| crystal | symmetry | functional | result | observed |
|---|---|---|---|---|
| Na3Bi | No. 194 | r²SCAN+rVV10 | average volume per atom 27.9 A^3/atom | - |
| TbGa2 | No. 191 | DFT-r2SCAN | average volume per atom 20.8 A^3/atom | volume 20.94 Å³/atom (diffraction) |
| CsAuTe | No. 167 | r²SCAN+rVV10 | formation energy -0.75 eV atom⁻¹ | - |
| Ra2CrF6 | I4/mmm | r²SCAN+U | crystallographic density Dx 6.94 g/cc | - |